ZrCl (R-3m): theory against experiment

### Formation energy
| source | value | notes |
|---|---|---|
| LDA | -1.52 eV/atom | calculated |
| vdW-DF-cx | -1.446 eV/atom | calculated |
| optB86b-vdW | -1.473 eV/atom | calculated |
| r2SCAN+rVV10 | -1.587 eV/atom | calculated |
| vdW-DF3-opt2 | -1.469 eV/atom | calculated |
| PBE | -1.331 eV/atom | calculated |
| rev-vdW-DF2 | -1.445 eV/atom | calculated |
| r2SCAN+D4 | -1.576 eV/atom | calculated |
| r2SCAN | -1.534 eV/atom | calculated |
| PBE+D3(BJ) | -1.383 eV/atom | calculated |
| measured | -63 kcal/mol, or -1.37 eV/atom | formation enthalpy, single crystal, 298.15 K |

### Lattice constant c
| source | value | notes |
|---|---|---|
| PBE+D3(BJ) | 26.54 Å | calculated |
| measured | 26.66 Å | diffraction |

### Lattice constant a
| source | value | notes |
|---|---|---|
| PBE+D3(BJ) | 3.402 Å | calculated |
| measured | 3.41 Å | diffraction |
| measured | 3.421 Å | Guinier X-ray powder diffraction |

### Volume
| source | value | notes |
|---|---|---|
| r2SCAN+rVV10 | 22.58 Å³/atom | calculated |
| vdW-DF-cx | 22.35 Å³/atom | calculated |
| PBE | 25.62 Å³/atom | calculated |
| r2SCAN | 23.56 Å³/atom | calculated |
| optB88-vdW | 22.51 Å³/atom | calculated |
| rev-vdW-DF2 | 21.95 Å³/atom | calculated |
| LDA | 21.12 Å³/atom | calculated |
| vdW-DF3-opt2 | 22.25 Å³/atom | calculated |
| optB86b-vdW | 22.43 Å³/atom | calculated |
| r2SCAN+D4 | 22.99 Å³/atom | calculated |
| PBE+D3(BJ) | 22.17 Å³/atom | calculated |
| measured | 22.37 Å³/atom | diffraction |